Computed values

We ran Boltzmann equation in r2SCAN+rVV10 on Bi$_3$SbTe$_6$ (space group R$\bar{3}$m) and found that its share of the lattice thermal conductivity that is tunnelling between modes at 300 K by the Boltzmann equation in r2SCAN is 15.30 %, its ratio of the best direction's lattice thermal conductivity to the worst's at 300 K by the Boltzmann equation in r2SCAN is 2.68, its lattice thermal conductivity in its worst direction at 300 K by the Boltzmann equation in r2SCAN is 0.59 W/(m K), its mean width of the phonons, as a share of their frequency, at 300 K by the Boltzmann equation in r2SCAN is 2.62 % and its mean lattice thermal conductivity at 300 K by the Boltzmann equation in r2SCAN is 1.24 W/(m K). In experiments on Bi1.5Sb0.5Te3 (alloy, R-3m), the thermal conductivity is 0.79 W/(m K) (single crystal, in the basal plane, 298 K, lattice part, p-type).
When GeIr$_2$Mg$_2$ (space group C2/c) is calculated with r²SCAN, the bulk modulus is 117 GPa.
We ran r²SCAN on Br$_2$Ca$_6$IN$_3$ (space group P$\bar{3}$m1) and found that its lattice thermal conductivity along a at 300 K by the Boltzmann equation in r2SCAN is 5.31 W/(m K), its lattice thermal conductivity along b at 300 K by the Boltzmann equation in r2SCAN is 5.31 W/(m K), its lattice thermal conductivity along c at 300 K by the Boltzmann equation in r2SCAN is 2.46 W/(m K), its free path beyond which half of the heat is carried at 300 K by the Boltzmann equation in r2SCAN is 11.5 nm, its mean lattice thermal conductivity with one isotope of each element at 300 K by the Boltzmann equation in r2SCAN is 4.40 W/(m K) and its share of the heat-carrying phonons' scattering that is by four-phonon collisions at 300 K by the Boltzmann equation in r2SCAN is 7.8 %.
When the (011) surface of BaLaGaO4 (space group P212121) is calculated with r²SCAN, the surface energy is 1.01 J/m².
When RbRhBi3 (space group I4mm) is calculated with r2SCAN+rVV10, the ratio of the second-greatest to the greatest of the three principal plasma energies is 1, the share of sunlight that a flat surface absorbs is 46 %, the transmittance of daylight through a film 10 nm thick is 26 %, the plasmonic quality −ε1/ε2 at 633 nm is 0.00, the reflectance at 633 nm is 53 % and the contrast of the reflectance between polarisations at 633 nm is 6 points.
We ran r²SCAN on brownmillerite C2A and found that its lattice thermal conductivity along a at 300 K by the Boltzmann equation in r2SCAN is 4.67 W/(m K), its lattice thermal conductivity along b at 300 K by the Boltzmann equation in r2SCAN is 5.49 W/(m K), its lattice thermal conductivity along c at 300 K by the Boltzmann equation in r2SCAN is 6.22 W/(m K), its free path beyond which half of the heat is carried at 300 K by the Boltzmann equation in r2SCAN is 30.6 nm, its mean lattice thermal conductivity with one isotope of each element at 300 K by the Boltzmann equation in r2SCAN is 5.47 W/(m K) and its share of the heat-carrying phonons' scattering that is by four-phonon collisions at 300 K by the Boltzmann equation in r2SCAN is 11.0 %.
When the (110) surface of Mn3Sn (space group Fm-3m) is calculated with r²SCAN, the surface energy is 0.99 J/m².
We ran r²SCAN on stannite-type copper manganese tin sulfide and found that its largest atomic moment is 4.16 μB, its magnetisation is 0.00 T and its lead of parallel spins over the best other order is -11 meV per magnetic atom. In the lab, it shows an ordered moment of 4.28 μB (for Mn, at 2 K, by neutron diffraction, on a single crystal) and a saturation moment per atom of 0.5875 μB (in a saturating field, 1.4 K, vibrating-sample magnetometry).
When NiPdSi2 (space group Pmc21) is calculated with r2SCAN with the coupling to phonons, the Sommerfeld coefficient γ in r2SCAN is 3.06 mJ/(mol K²).
When the (10-1) surface of pseudowollastonite-type BaGeO3 (space group C2/c) is calculated with r²SCAN, the surface energy is 0.55 J/m².
When GeYZn (space group P6$_3$/mmc) is calculated with r²SCAN, the density is 6.24 g/cm³, the energy above competing phases is -68 meV/atom, the cohesive energy is 3.93 eV/atom and the states at Fermi level is 0.18 per eV per atom.
When the C$_3$In$_2$Zr$_5$ (01$\bar{1}$5) surface (space group R$\bar{3}$m) is calculated with r²SCAN, the surface energy is 1.92 J/m².
We ran r2SCAN+rVV10 on InScZr$_2$ (space group P4/mmm) and found that its bulk modulus is 87 GPa.
When BeHg$_2$Te$_3$ (space group Cc) is calculated with r2SCAN+rVV10, the magnetic moment is 0.00 μB per atom.
When GaOTi$_3$ (space group Cmcm) is calculated with r2SCAN with the coupling to phonons, the Sommerfeld coefficient γ in r2SCAN, with any correction for spin-orbit coupling is 12.38 mJ/(mol K²).
We ran r²SCAN on the PoY (100) surface (space group Fm$\bar{3}$m) and found that its work function is 3.27 eV.
When RhTh3Te2 (space group P4/mmm) is calculated with r2SCAN+rVV10 (remark: the magnetic order is undecided), the magnetic moment is 0.19 μB per atom.
When GeS$_2$Sc$_4$ (space group Cmcm) is calculated with Meep, on r2SCAN, the wire-grid extinction ratio at 365 nm is 21.9 dB and the wire-grid transmittance at 365 nm is 65 %.
We ran HSE06 on SrV$_2$O$_6$ (strontium metavanadate) (space group Pnma) and found that its calculated least direct gap is 4.35 eV.
We ran strained cells' stresses (r2SCAN) on HgTe$_3$Zn$_2$ (space group Cc) and found that its longitudinal modulus, as AMSET was given it is 74 GPa.
When AgPRb$_2$S$_4$ (space group P$\bar{1}$) is calculated with HSE06+D3, the calculated band gap is 3.49 eV. When it is measured, the band gap is 2.6 eV (298 K, diffuse reflectance).
When AgHg2AlTe4 (space group I-42m) is calculated with a fit to the RPA's screening (on r2SCAN's bands), the inverse range of the screening is 1.13 Å⁻¹.
When CHf$_4$O (space group P2$_1$/c) is calculated with r2SCAN, from the optical spectrum, the plasma energy of the free electrons is 2.93 eV.
We ran GGA-PBEsol on Pr5Si4 (space group P41212) and found that its shear modulus is 32 GPa and its Young's modulus is 83 GPa.